Calculated properties

NaAgI2O6 (space group Pc)
functional: DFT-PBEsol
mean distance from the Ag site to its 4 nearest neighbours: 2.329 Å

calcite-type VBO3 (space group R-3c), no spin
functional: DFT-PBE
lattice constant a: 4.606 Å
lattice constant c: 14.55 Å
density: 4.089 g/cm³
mean distance to the nearest neighbour: 1.512 Å
measured: VBO3 (R-3c): a = 4.573, c = 14.32 Å (diffraction)

NiRu₂Co (space group P6̄m2)
functional: DFT-PBE
density: 10.69 g/cm³
mean distance to the nearest neighbour: 2.545 Å
lattice constant a: 2.643 Å
lattice constant c: 8.211 Å
mean distance from the Co site to its 12 nearest neighbours: 2.588 Å

Sn₂Cu₃Ni₃ (space group Amm2)
functional: MACE-MPA-0 (machine-learned potential)
bulk modulus: 131 GPa

NiMnP (space group P6̄2m)
functional: DFT-PBE
volume: 11.4 Å³/atom

HgCdSTe (space group Pmm2), ε_biax = +2% in the (001) plane
functional: PBE+D4
volume: 30.5 Å³/atom

ZnCdTe₂ (space group P3m1)
functional: DFT-PBEsol
volume: 31.0 Å³/atom

sodium niobium oxide (space group Pnma)
functional: DFT-PBEsol
remark: without LO-TO splitting
top optical phonon: 899 cm-1

SnLiTeSe (space group R3m)
functional: DFT-PBE
volume: 25.2 Å³/atom

Os₂LiNa₂O₆ (space group R3̄)
functional: DFT-r2SCAN
net moment: 0.08 μB/atom

Li2Cr3NbO8 (space group Cc)
functional: PBE+U
net moment: 0.00 μB/atom

barium metal (space group Im3̄m)
functional: PBE+D3(BJ)
volume: 61.8 Å³/atom
measured: volume 63.44 Å³/atom (300 K, diffraction)